First-principles data

Task: estimate the DFT (LDA) result for In3P2As (Imm2).
Answer: lowest zone-center optical phonon frequency (negative if imaginary) 56.47 1/cm

Q: What does RPBE give for half-Heusler HfNiSi?
A: The conduction-band effective mass is 0.63 mₑ.

Task: estimate the DFT (r2SCAN) result for MoN (P63/mmc).
Answer: DOS near E_F (about ±0.2 eV) 0.362 states/eV per atom

Task: estimate the DFT-PBE result for a (100)-oriented CoNiSi2 surface (P21) (8.9 Å slab).
Answer: mean nearest-neighbour distance 2.272 angstrom, slab thickness between the outermost nuclei 7.925 angstrom and minimum atomic pair distance r_min 2.216 angstrom

Q: What does PBE+D3(BJ) give for Ga2Al2Se3S (P3m1)?
A: The formation energy from the elements is -0.67 eV atom⁻¹.

Task: estimate the DFT-PBEsol result for a (110)-oriented ZrTiN2 surface (P4/mmm) (6.6 Å slab).
Answer: γ_surf 1.47 J/m²

When WSi2 (tetragonal, I4/mmm) is measured, the formation enthalpy is -22.4 kcal/mol.
Task: estimate the DFT-PBE result for hexagonal WSi2.
Answer: formation energy from the elements -0.27 eV atom⁻¹

Task: estimate the MACE-MPA-0 (machine-learned potential) result for Mn2IrAu (P4/mmm) (remark: not the ground state).
Answer: atomic volume 15.4 Å^3/atom

Q: What does DFT-PBEsol give for neutral antisite carbon on the silicon sublattice (C_{Si}) (next to 4 Ge) in Si2Ge5C (P3m1) (32-atom host supercell, chemical potentials taken from the elemental phases)?
A: The energy of formation is 1.78 eV.

Task: estimate the DFT-PBE result for a (010)-oriented Co4HfZrSi4 surface (C2/m) (7.5 Å slab).
Answer: workfunction 4.53 eV

Q: What does DFT (r2SCAN) give for the (001) surface of alpha-ZrSi (Pnma) (7.9 Å film)?
A: The γ_surf is 2.39 J/m².

Task: estimate the PBE+D3(BJ) result for an antimony-for-tellurium substitution (Sb_{Te}) in WTiS2Te2 (P-6m2) (substituted fraction x = 1/8).
Answer: DOS near E_F (about ±0.4 eV) 0.450 states/eV per atom, spin polarisation near the Fermi level 3.92 %, net spin magnetic moment per cell 0.848 μ_B and maximum site-projected spin moment 0.127 μ_B

Q: What does PBEsol+D3(BJ) give for Sr substituting for Cs in CsCd4As3 (P4/mmm) (1 in 4)?
A: The calculated highest occupied to lowest unoccupied eigenvalue gap is 0.000 eV.

Measurements on PbTe (Fm-3m) find an ionisation energy of 5 eV (photoemission threshold).
Task: estimate the DFT-PBEsol result for a (010)-oriented PbTe surface (P63/mmc) (11.6 Å slab).
Answer: valence band maximum below the vacuum level 4.58 eV

Task: estimate the WC result for Sc5InN6 (P-3m1) (remark: doubtful: it includes the strain energy of another functional's geometry).
Answer: formation energy from the elements -1.72 eV atom⁻¹

Task: estimate the PBE+D3(BJ) result for Re3WS4Se4 (P-6m2).
Answer: atomic volume 18.0 Å^3/atom

Task: estimate the DFT (LDA) result for a (001)-cut slab of Sr2MnO4 (thickness of about 12 Å, with substitution of the outermost Sr by Pb).
Answer: total magnetic moment per atom 0.43 μ_B/atom

Q: What does DFT-PBE give for Au substituting for Ag in L12 AgPt3 (Pm-3m) (1 in 8)?
A: The DOS near E_F (about ±0.4 eV) is 0.917 states/eV per atom.

Task: estimate the HSE06@PBE result for LaYO2I2 (Imma).
Answer: calculated bandgap energy 4.69 eV

Measurements on bulk AgInSe2 (I-42d) find a band gap of 1.2 eV (powder, optical band gap).
Q: What does DFT-PBEsol give for a (110)-oriented chalcopyrite AgInSe2 surface (13.1 Å slab)?
A: The calculated E_g^dir is 0.887 eV.

Task: estimate the DFT-PBEsol result for a fluorine-for-oxygen substitution (F_{O}) in rutile GeO2 (P42/mnm) (1-in-16 doping, with -2% equibiaxial strain parallel to (001)).
Answer: a 4.342 angstrom, lattice parameter c 2.998 angstrom, mean dopant-site bond length (CN = 3) 2.047 angstrom and change in average atomic volume 2.539 %

Task: estimate the BLYP result for HfGeZrTiO8 (Pm).
Answer: calculated widest gap in the density of states around E_F 1.927 eV and calculated highest occupied to lowest unoccupied eigenvalue gap 1.927 eV

Q: What does DFT (LDA) give for neutral antisite tellurium on the antimony sublattice (Te_{Sb}) (next to 3 Se and 3 Te) in a sheet of Sb2Se2Te (calculated in a cell of 35 atoms)?
A: The vertical distance between the top and bottom atoms is 6.902 angstrom, the mean radial displacement of the defect's first coordination shell (positive outward) is -0.005 angstrom and the largest atomic shift in the host crystal is 0.030 angstrom.

Task: estimate the DFT-PBE result for a neutral nitrogen vacancy (V_{N}) (site 3 of 4) in In3AlN4 (R3m) (calculated in a cell of 32 atoms).
Answer: largest atomic shift in the host crystal 0.153 angstrom